compound	symmetry	system	expt.	theory	atomic volume [Å³ per atom]
LiScPdSi2	I-4m2, no. 119	no spin	-	r²SCAN	15.4
Ba2CdP2	Cmc2_1, no. 36	-	-	r²SCAN	30.8
Fe3GeO6	P1, no. 1	-	-	r2SCAN+U	10.1
Ta4B3C	Cmcm	-	-	GGA-PBE	11.4
W4Si8N16Se3	P1, no. 1	-	-	r2SCAN+rVV10	13.7
Mn2CrO4	Fd-3m	-	-	r2SCAN+U	11.2
Ir2SbAsTe2	Pc, no. 7	-	-	r²SCAN	21.2
NaMn2SbTe	I41md	-	-	r²SCAN	27.8
LiAgGeO3	P21	-	-	GGA-PBE	12.9
ordered AuI0.5Br0.5	R3, no. 146	-	-	optB86b-vdW	33.9
Li2MgTiO4	P4_122, no. 91	-	-	r²SCAN	8.9
HgB3O5	P-1	-	-	r²SCAN	12.4
BaMgSn2S6	P1	-	-	r2SCAN+rVV10	26.0
Cr3SnO6	R-3	-	-	r2SCAN+U	12.1
LiPtAs	P2_13, no. 198	-	-	r²SCAN	18.6
Ba2FeTcO6	P4/mmm, no. 123	-	-	r2SCAN+U	13.0
Ca(OH)Cl·5H2O	C2	-	-	r2SCAN+D3	8.0
BeH(BH4)	I2_12_12_1, no. 24	-	-	GGA-PBE	8.9
SrMnGe	Amm2, no. 38	-	SrMnGe (P4/nmm): volume = 24.24 Å³/atom (diffraction)	r²SCAN	24.6
CaMgZnAs2	P2/m	-	-	r²SCAN	22.0
Tl2Ag2HfSe4	P4_2/mcm, no. 132	-	-	r2SCAN+rVV10	28.0
Mg3Co5B2	Pbam, no. 55	-	-	r²SCAN	11.6
CsMn3CdAs3	P222_1, no. 17	-	-	r²SCAN	25.0
NaMnF4	P2_1/c, no. 14	-	volume = 12.78 Å³/atom (diffraction)	GGA-PBE	13.7
Cs3Au3Sb2	R-3m, no. 166	-	-	r²SCAN	37.8
RbMnWBr6	P-6m2, no. 187	-	-	r2SCAN+U+rVV10	34.4
ordered CdHf0.5Ti0.5O3	R3, no. 146	-	-	r²SCAN	12.0
Tl3NbS4	I-43m, no. 217	-	-	r2SCANh	28.9
BeB2	Cmcm, no. 63	-	-	r²SCAN	7.7
TlRhF3	Pm-3m, no. 221	-	-	r²SCAN	15.3
CaTiN2	Pmmn, no. 59	-	volume = 13.41 Å³/atom (293 K, diffraction)	r²SCAN	13.3
NaH4F5	I4_1/a, no. 88	-	-	GGA-PBE	11.2